compound; symmetry; system; method; result; experiment
orthorhombic WN (tungsten mononitride); No. 62; -; DFT-r2SCAN; volume 10.2 Å³/atom; WN (P-6m2): volume = 10.23 Å³/atom (diffraction)
cubic AlF3 (aluminum fluoride); No. 227; -; DFT-r2SCAN; volume 14.0 Å³/atom; AlF3 (R-3c): volume = 10.90 Å³/atom (diffraction)
Ti4GaB6; Pmmm; (010) surface; DFT-r2SCAN; surface energy 1.78 J/m2; -
IrVO3; Pm; -; r2SCAN+U; formation energy -1.72 eV/atom; -
rhombohedral CoTcO3 (cobalt technetium oxide); No. 155; -; DFT-r2SCAN; "density 6.42 g/cm³; energy above competing phases 64 meV/atom; cohesive energy 5.30 eV/atom"; -
orthorhombic RbB4CN3; No. 38; -; r2SCAN+rVV10; magnetic moment 0.00 μB/atom; -
monoclinic RuVO5 (ruthenium vanadium oxide); No. 9; -; r2SCAN+rVV10; formation energy -1.77 eV/atom; -
orthorhombic Sr3Fe2B4C4AsP; No. 54; -; DFT-r2SCAN; "shear modulus 76 GPa; Young's modulus 183 GPa"; -